Calculated properties

Crystal	Symmetry	Case	Functional	Result	experimental value
YIrH4	Cmcm	-	GGA-PBEsol	magnetization M 0.0 μB per atom	-
Ca5Ge3	I4/mcm	-	r²SCAN	E_form -0.7 eV per atom	-
LiMn2FeO6	R3	-	PBEsol, harmonic	lowest non-acoustic phonon frequency at Γ using the PBEsol functional (negative values denote imaginary modes) 221 cm^-1; highest Γ-point phonon frequency without LO-TO splitting (PBEsol) 664 cm^-1; minimum phonon wavenumber over wave vectors that double the unit cell (DFT-PBEsol, negative when imaginary) 97 cm^-1; most negative imaginary-mode wavenumber calculated with the PBEsol functional (0 if none) 0 cm^-1; maximum phonon frequency (PBEsol) 665 cm^-1; average phonon frequency (PBEsol) 395 cm^-1	-
Au2Ga2Sb	I4/mmm	-	r²SCAN	E_form 0.0 eV per atom	-
Li2BeZnAs2	P-4m2	-	r²SCAN	magnetization M 0.0 μB per atom	-
CdZnS2	P-4m2	-	r²SCAN	cell volume per atom 22 Å³ per atom	-
Mn2Ga2O7	Fd-3m	-	r2SCAN+U	cell volume per atom 9 Å³ per atom	-
As2Xe	P6_3/mmc	-	r2SCAN+D4	closest approach in energy of the top valence band to the next lower band around the VBM 0.36 eV; effective hole mass mh* along the direction of smallest mass 0.40 m0; largest principal effective mass of holes 3.62 m0; splitting between the top two valence bands at the VBM 0.60 eV; mean conduction-band effective mass parallel to the layers 0.11 m0	-
K2NiF4-type Ca2GeO4	-	-	r²SCAN	valence-band DOS effective mass 3.008 m0; splitting between the top two valence bands at the VBM 0.25 eV	-
MgTaO(PO4)F2	Cmce	-	r²SCAN	cell volume per atom 13 Å³ per atom	-
KNi2In9	P6/mmm	wavelength: 633, thickness: 10	GGA-PBEsol	CIE 1976 colour parameter b* 1; C* value in CIELAB colour space 1; solar absorptivity of a planar surface 30 %; T_vis (daylight, 10 nm thick film) 18 %; energy width of the hyperbolic regime 0.00 eV; reflectivity difference ΔR between polarisations at λ = 633 nm 14 points	-
ScTi2VC4	R-3m	-	r²SCAN	E_form -0.7 eV per atom	-
Li3HSe	Pm-3m	-	HSE06	calculated direct band gap 5.04 eV	-
Sr3Hg11Te2	R-3m	wavelength: 633, thickness: 10	r2SCAN+rVV10	CIE 1976 colour parameter b* -6; C* value in CIELAB colour space 8; solar absorptivity of a planar surface 39 %; T_vis (daylight, 10 nm thick film) 25 %; energy width of the hyperbolic regime 0.35 eV; reflectivity difference ΔR between polarisations at λ = 633 nm 0 points	-
KNaPdTe2	Cmc2_1	gap: own, wavelength: 2000, thickness: 500	r²SCAN	calculated blueshift of the optical absorption onset from the electronic band gap 0.44 eV; calculated Kane energy at the minimum direct band gap 0.76 eV; polarization-dependent absorption edge shift 0.11 eV; α at λ = 2000 nm 0.00 per μm; theoretical maximum solar cell efficiency for a film 500 nm thick 19.7 %	-
Rh3Sn7	Im-3m	-	a learned potential, Reuss's bound at 300 K, on a structure that the potential relaxed and DFT didn't	Reuss bulk modulus at 300 K from a machine-learning interatomic potential 110.6 GPa	-
antifluorite K2O	-	-	HSE06	calculated bandgap energy 3.1 eV	-
Li3Be2GeSi	R3m	-	r²SCAN	cell volume per atom 14 Å³ per atom	-
LiZr2GaAl4	P4/mmm	-	GGA-PBEsol	E_form -0.5 eV per atom	-
Cu2IBr	P-4m2	-	HSE06	calculated bandgap energy 2.3 eV	-
NaRh2AgBi2	P-3m1	-	GGA-PBEsol	electrical resistivity at 300 K 24 μΩ-cm	-
CaIn3P3	P3m1	-	r²SCAN	cell volume per atom 25 Å³ per atom	-
KAlSi2O6	P2_1	-	GGA-PBEsol	optical permittivity ε_opt 2.37; lowest zone-centre optical mode frequency 65 cm^-1; maximum zone-center phonon frequency with LO-TO splitting 1160 cm^-1; reciprocal effective permittivity for polarons (1/ε∞ − 1/ε0) 0.250	KAlSi2O6 (leucite, I41/a): electronic permittivity = 2.27 (above 10^12 Hz)
Li2Br3O2(ClO2)	P1	gap: HSE06, wavelength: 589, thickness: 500	an independent-particle absorption spectrum (r2SCAN+rVV10, shifted to HSE06's gap)	Abbe number Vd 16.2	-
NiSi4	R-3m	no spin	r²SCAN	E_form -0.2 eV per atom	-
orthorhombic BaTiO3	-	-	r²SCAN	calculated bandgap energy 2.7 eV	BaTiO3 (P4mm): band gap = 3.2 eV
AgMoO2(AsO4)	Pnma	gap: G0W0, wavelength: 589, thickness: 500	r²SCAN	calculated Kane energy at the minimum direct band gap 0.02 eV	-
NaPbF3	R3c	-	r²SCAN	cell volume per atom 16 Å³ per atom	-
BaMo3Te3	P63/m	-	r2SCAN+rVV10	cell volume per atom 26 Å³ per atom	-
KSnAs	P63mc	-	DD-RSH-CAM with spin-orbit coupling	calculated bandgap energy 1.0 eV	band gap = 0.65 eV (powder, diffuse reflectance)
ScKrF3	Pm-3m	-	rev-vdW-DF2	mass density 4.17 g cm⁻³	-
YB2C2	P4/mbm	-	r2SCAN, from the Fermi surface	average Drude plasma frequency 5.20 eV	-